First-principles data

Hg2B6O11 (P1) by PBE → formation energy per atom -1.94 eV/atom
GaMnCrC (R3m) by PBE → formation energy per atom -0.12 eV/atom
AuBaCsC4 (I4mm) by HSE06 → formation energy per atom 0.20 eV/atom
TaNF (I4/m) by r2SCAN → formation energy per atom -1.97 eV/atom
YLu2O3F3 (P-3m1) by r2SCAN → formation energy per atom -4.16 eV/atom
Cu2LiO2 (Cmcm) by r2SCAN → formation energy per atom -1.10 eV/atom [experiment: Cu2LiO2 (Pnma): formation enthalpy = -1.152 eV/atom (powder, 298 K, HCl solution calorimetry at room temperature)]
CsH4BO4 (I-4) by PBE → formation energy per atom -1.50 eV/atom
Ni2Ba2O5 (I41/amd) by PBEsol → formation energy per atom -1.72 eV/atom
YMnCo4 (P6/mmm) by r2SCAN → formation energy per atom -0.11 eV/atom
GeTe2 (I-42d) by HSEsol → formation energy per atom -0.03 eV/atom
ZrHgS2 (P63/mmc), spin-unpolarized by r2SCAN → formation energy per atom -1.32 eV/atom
I-WCu2Se4 by r2SCAN → formation energy per atom -0.40 eV/atom
Mn4CdCu3O12 (Im-3) by PBE → formation energy per atom -1.24 eV/atom
Ba2SbBSe5 (P21/m) by r2SCAN+rVV10 → formation energy per atom -1.21 eV/atom
TbNbO4 (C2/m) by r2SCAN → formation energy per atom -3.36 eV/atom
TlMn2SbTe (P4mm) by r2SCAN → formation energy per atom -0.32 eV/atom
Co5O8 (Imm2) by r2SCAN+U → formation energy per atom -1.07 eV/atom
stibiotantalite (TaSbO4) by r2SCAN → formation energy per atom -2.42 eV/atom
Pb2LuSbO6 (C2) by r2SCAN+rVV10 → formation energy per atom -2.12 eV/atom
Tl2PdI4Br2 (Pc) by r2SCAN+rVV10 → formation energy per atom -0.50 eV/atom
Li2SiAs2 (P212121) by r2SCAN+rVV10 → formation energy per atom -0.53 eV/atom
UCaF6 (P21/m) by r2SCAN+U → formation energy per atom -4.14 eV/atom
TbK3Se3 (R3m) by PBE → formation energy per atom -1.31 eV/atom
NiCo3Mn2Sc2 (P-4m2) by r2SCAN → formation energy per atom -0.27 eV/atom